Formula; Symmetry; System; Method; Remark; Result; measured
InAl5P6; #156; neutral P vacancy defect (VP) (site 5 of 6), pure-element reservoirs, 48-atom supercell; MACE-MPA-0 (machine-learned potential); -; ΔEf 3.60 eV; -
In2GaAlSb4; P3m1; (11-20) surface, 6.7 Å film; MACE-MPA-0 (machine-learned potential); -; surface energy γ 0.36 J m⁻²; -
NaLiO; F-43m; -; PBEsol; -; highest Γ-point phonon frequency of the simulation cell 471.4 cm⁻¹; -
Ba2TiSnO6; #38; Bi-for-Ti substitution (BiTi), 1 in every 4 substituted; PBEsol; -; "a 8.186 Å; lattice parameter b 5.844 Å; c-axis length 5.852 Å; mean distance between the dopant and its 4 nearest neighbours 2.173 Å; relative variation of the volume per atom 3.140 %"; -
BaPbCaWO6; I-4; -; vdW-DF2; doubtful: the cell and its end members may not have kept one structure; alloy formation enthalpy from the I4/m parent compounds Ba2CaWO6 and Pb2CaWO6 0.625 meV/atom; -
ordered Mg0.25Cd0.5Zn0.25O; #156; Cu-for-Cd substitution (CuCd) (site 1 of 2), 1 in every 8 substituted; PBE+D3; doubtful: the moment doesn't fit the electron count, so bands are partly filled on this k-mesh; "total spin magnetic moment of the cell 1.111 Bohr magnetons; highest spin moment of any atom 0.698 Bohr magnetons"; -
dipotassium hexafluorotitanate; #164; -; r2SCAN; -; volume per atom 14.4 Å^3/atom; volume 14.63 Å³/atom (diffraction)
ordered Sb2S0.5Se1.5Te; #8; -; r2SCAN+D3(BJ); -; average spacing between neighboring layers 9.790 Å; -
CaCuO2; P4/mmm; Sb substituting for Ca, 1 in 8; PBEsol; -; density of states within about 0.4 eV of the Fermi energy 0.175 states/eV per atom; -
alpha-germanium(II) sulfide; -; sheet, 2 layers thick; LDA; -; theoretical bandgap 1.40 eV; GeS (Pnma): band gap 1.6 eV (nanostructure, 60 layers, absorption edge)
BeGeAs2; #122; -; PET-OMat-S (machine-learned potential); -; "single-crystal elastic constant C44 58.68 GPa; Poisson's ratio (Hill) 0.206; longitudinal sound velocity vl (polycrystalline) 5.286 km/s; polycrystalline transverse sound velocity 3.215 km/s; elastic-constant Debye temperature TD 387.5 K"; -
Ge7C; #215; -; PET-OMAD-S (machine-learned potential); -; volume per atom 19.6 Å^3/atom; -
(100)-oriented KAgTe surface; #129; thickness t = 14.2 Å; PBE; doubtful: it includes the strain energy of another functional's geometry; surface energy γ 0.23 J m⁻²; -
tetragonal hafnium(IV) oxide; -; F-for-O substitution (FO), dopant: F, 25%; WC; doubtful; "total spin magnetic moment of the cell 0.000 Bohr magnetons; highest spin moment of any atom 0.000 Bohr magnetons"; -
ordered Si0.5Ge2.5N4; #6; neutral N vacancy defect (VN) (site 2 of 8), pure-element reservoirs, 28-atom supercell; PET-OMat-S (machine-learned potential); -; ΔEf 2.32 eV; -
(11-20)-oriented ordered Ga0.25Al0.75P0.75As0.25 surface; #160; thickness t = 5.8 Å; LDA; -; ionization energy 5.68 eV; -